Computed values

When a neutral Cu vacancy in Cu2UBa2S5 in C2/m (30-atom cell) is calculated with HISS (remark: doubtful), the computed largest eigenvalue gap in the neighborhood of the Fermi level is 0.844 eV.
We ran HSE06 hybrid DFT on a Nb-on-Hf substitution in SnHfSrRaO6 in F-43m (1 in 4) (remark: doubtful: the run may have ended in a false, metastable or unconverged electronic or spin state) and found that its computed largest eigenvalue gap in the neighborhood of the Fermi level is 3.563 eV and its computed electronic gap between occupied and empty levels is 1.749 eV.
When a neutral Cs vacancy in CsLiMgS2 in I-4m2 (25-atom cell) is calculated with HSE06 hybrid DFT, the computed largest eigenvalue gap in the neighborhood of the Fermi level is 4.187 eV, the computed electronic gap between occupied and empty levels is 0.165 eV, the net μ_spin per cell is 1 μ_B and the max. atomic spin moment m_s is 0.163 μ_B.
When a Ge-on-Si substitution in ZnMg3Si2O8 in P-3m1 (1 in 6) is calculated with r2SCAN meta-GGA, the computed largest eigenvalue gap in the neighborhood of the Fermi level is 4.563 eV and the computed electronic gap between occupied and empty levels is 4.563 eV.
We ran HSE06 hybrid DFT on Pb substituting for Hg in cinnabar (HgS) in P3221 (1 in 12) and found that its computed largest eigenvalue gap in the neighborhood of the Fermi level is 1.789 eV and its computed electronic gap between occupied and empty levels is 1.789 eV. Experiment gives undoped HgS (α (cinnabar, hexagonal), P3121) a band gap of 2.0 eV.
When a neutral O interstitial in LaHBr2 in P63/mmc (32-atom cell) is calculated with HSE06+D3(BJ), the computed largest eigenvalue gap in the neighborhood of the Fermi level is 4.915 eV and the computed electronic gap between occupied and empty levels is 4.915 eV.
We ran r2SCAN+rVV10 on Cd3S2Te in Cm and found that its computed largest eigenvalue gap in the neighborhood of the Fermi level is 0.957 eV and its computed electronic gap between occupied and empty levels is 0.957 eV.
When a neutral Sc-on-Al antisite (site 1 of 2) in Al2In3Sc3N8 in P3m1 (32-atom cell) is calculated with evGW0@r2SCAN, the computed largest eigenvalue gap in the neighborhood of the Fermi level is 2.837 eV and the computed electronic gap between occupied and empty levels is 2.837 eV.
When a Cl-on-Se substitution (site 2 of 4) in KAsSe2 in Cc (1 in 16) is calculated with B1WC (remark: doubtful), the computed largest eigenvalue gap in the neighborhood of the Fermi level is 1.151 eV and the computed electronic gap between occupied and empty levels is 1.151 eV.
When a Te-on-Bi substitution in K2Ca2SbBi in P4mm (1 in 4) is calculated with PBEsol+D3(BJ) (remark: doubtful: the moment doesn't fit the electron count, so bands are partly filled on this k-mesh), the computed largest eigenvalue gap in the neighborhood of the Fermi level is 1.047 eV and the computed electronic gap between occupied and empty levels is 0.000 eV.
When Br substituting for S (3-fold site) in Mo3S4 in R-3 (1 in 16) is calculated with HSE06 hybrid DFT, the computed largest eigenvalue gap in the neighborhood of the Fermi level is 0.736 eV and the computed electronic gap between occupied and empty levels is 0.000 eV. When undoped Mo3S4 (Mo6PbS8 type, R-3) is measured, the band gap is 0 eV (a metal, no gap).
We ran HISS on a Li-on-Zn substitution in a sheet of MoZnO4 (1 in 6) and found that its computed largest eigenvalue gap in the neighborhood of the Fermi level is 3.935 eV, its computed electronic gap between occupied and empty levels is 0.855 eV and its max. atomic spin moment m_s is 0.648 μ_B.
When RbBr4 in P1 is calculated with DFT-LDA, the computed largest eigenvalue gap in the neighborhood of the Fermi level is 1.774 eV and the computed electronic gap between occupied and empty levels is 1.774 eV.
When a Mg-on-Hg substitution in Zn2HgS2Se in P3m1 (1 in 4) is calculated with HSE06 hybrid DFT, the computed largest eigenvalue gap in the neighborhood of the Fermi level is 1.993 eV and the computed electronic gap between occupied and empty levels is 1.993 eV.
When TiS3 in P2_1/m is calculated with HSE06 hybrid DFT, the computed largest eigenvalue gap in the neighborhood of the Fermi level is 1.086 eV and the computed electronic gap between occupied and empty levels is 1.086 eV. As measured, it has an optical gap of 1.0 eV (rounded literature value).
We ran HSE06 hybrid DFT on Ti2Si3C5 in Imm2 and found that its computed largest eigenvalue gap in the neighborhood of the Fermi level is 1.608 eV and its computed electronic gap between occupied and empty levels is 1.608 eV.